{"formula": "LiCdGaO3", "sg": "R-3m", "xc": "r2SCAN+rVV10", "mean atomic volume [A^3/atom]": 10.5}
{"formula": "Mo25As19", "sg": "Cm", "xc": "r2SCAN", "mean atomic volume [A^3/atom]": 17.1}
{"formula": "Mn2TiO5", "sg": "Cmcm", "xc": "r2SCAN+U", "mean atomic volume [A^3/atom]": 11.6}
{"formula": "Ti5W2O16", "sg": "C2/m", "xc": "r2SCAN+rVV10", "mean atomic volume [A^3/atom]": 12.1}
{"formula": "Ta5Ge3", "sg": "P4mm", "xc": "r2SCAN", "mean atomic volume [A^3/atom]": 16.9}
{"formula": "TaNb3O6", "sg": "R-3", "xc": "r2SCAN", "mean atomic volume [A^3/atom]": 13.7}
{"formula": "ScBe2", "sg": "Fd-3m", "xc": "r2SCAN", "mean atomic volume [A^3/atom]": 12.9}
{"formula": "Sc2Zr10Ga4C7Br", "sg": "P63/mmc", "xc": "r2SCAN", "mean atomic volume [A^3/atom]": 16.3}
{"formula": "La8O10F3", "sg": "R-3m", "xc": "r2SCAN", "mean atomic volume [A^3/atom]": 16.4}
{"formula": "LaScSe3", "sg": "Pnma", "xc": "HSE06", "mean atomic volume [A^3/atom]": 25.8}
{"formula": "LiHg32Be6MoSe40", "sg": "P-4", "xc": "r2SCAN+rVV10", "mean atomic volume [A^3/atom]": 26.5}
{"formula": "Ga8SnO12F4", "sg": "C2/m", "xc": "rev-vdW-DF2", "mean atomic volume [A^3/atom]": 11.4}
{"formula": "WMoO6", "sg": "P21", "xc": "r2SCAN+U+rVV10", "mean atomic volume [A^3/atom]": 12.7}
{"formula": "Cs2Na", "sg": "P42/mnm", "xc": "r2SCAN", "mean atomic volume [A^3/atom]": 103.9}
{"formula": "Li2CdCl4", "sg": "Fd-3m", "xc": "r2SCAN+rVV10", "mean atomic volume [A^3/atom]": 21.2}
{"formula": "Ba4LaO5", "sg": "I4", "xc": "r2SCAN", "mean atomic volume [A^3/atom]": 20.3}
{"formula": "KBaHfNbO6", "sg": "F-43m", "xc": "r2SCAN", "mean atomic volume [A^3/atom]": 13.7}
{"formula": "Ru3B2", "sg": "P-62m", "xc": "r2SCAN", "mean atomic volume [A^3/atom]": 10.8}
{"formula": "CsAlO(TeO3)", "sg": "Pna21", "xc": "r2SCAN", "mean atomic volume [A^3/atom]": 20.1}
{"formula": "PtSnS4", "sg": "P-3m1", "xc": "r2SCAN+rVV10", "mean atomic volume [A^3/atom]": 20.9}
{"formula": "chalcopyrite CuInS2", "sg": "I-42d", "xc": "r2SCAN+rVV10", "mean atomic volume [A^3/atom]": 20.9, "experimental value": "volume = 21.04 Å³/atom (diffraction)"}
{"formula": "Hf4Zr2Ti2N9", "sg": "Immm", "xc": "r2SCAN", "mean atomic volume [A^3/atom]": 11.8}
{"formula": "Ta13W6Pb", "sg": "P4/mmm", "xc": "r2SCAN+rVV10", "mean atomic volume [A^3/atom]": 17.4}
{"formula": "KCuS", "sg": "Pnma", "xc": "r2SCAN", "mean atomic volume [A^3/atom]": 29.4}